PBEsol run on LiCaSb (space group P4/nmm), +3% biaxial strain in the (001) plane (remark: doubtful) finished: first-shell Li bond distance (max.) = 3.263 angstrom
PBE+D3(BJ) run on ZrSSe (space group P3m1, trigonal) finished: elastic constant C33 = 46.81 GPa, elastic constant C44 = 13.39 GPa
PBE run on zirconium tin sulfide (ZrSnS₄) (space group P4̄m2, tetragonal) finished: elastic constant C11 = 84.27 GPa, elastic constant C12 = 109.5 GPa, elastic constant C13 = 38.68 GPa, elastic constant C33 = 78.36 GPa, elastic constant C44 = -31.33 GPa
LDA run on rock-salt GeSe (space group Fm-3m) finished: average volume per atom = 21 A^3/atom; vs experiment: GeSe (Pnma): volume = 22.91 Å³/atom (diffraction)
MACE-MPA-0 (machine-learned potential) run on Ga₂CO (space group P6̄m2, hexagonal) finished: ΔH_f = -0.3 eV per atom
PBE run on strontium ruthenium niobium oxide (Sr₂RuNbO₆) (space group P4/mmm, tetragonal) finished: cell parameter a = 4.033 angstrom, c lattice constant = 7.974 angstrom, ρ = 5.957 g/cm³, mean nearest-neighbour distance = 2.137 angstrom, shortest Sr–X distance (X in the first shell) = 2.711 angstrom, first-shell Sr bond distance (max.) = 2.966 angstrom
PBE run on NbMoO4, sheet, +3.6% biaxial strain in its plane finished: computed energy band gap = 0.0 eV
r2SCAN run on yttrium indium gallium sulfide (Y₂InGaS₆) (space group P6̄m2, hexagonal), external pressure of 6 GPa finished: (V − V_0)/V_0 = -6.462 %
LDA run on ZrGe₂SiO₈ (space group Pmmm, orthorhombic) finished: computed energy band gap = 1.2 eV
rev-vdW-DF2 run on CrPtS4 (space group P2/m), +1.5% uniaxial strain along [001] finished: first-shell S bond distance (max.) = 2.417 angstrom, average lateral strain = -0.484 %
PET-OMat-S (machine-learned potential) run on Ga3Al3N5As (space group Cm) finished: Debye temperature from elastic constants = 600.2 K
PBEsol run on ordered Hf₀.₅Zr₀.₅ (space group P6̄m2, hexagonal), biaxially strained by -1.5% in the (0001) plane finished: cell parameter a = 3.122 angstrom, c lattice constant = 5.128 angstrom, ρ = 10.35 g/cm³, mean nearest-neighbour distance = 3.122 angstrom, shortest Zr–X distance (X in the first shell) = 3.122 angstrom, first-shell Zr bond distance (max.) = 3.134 angstrom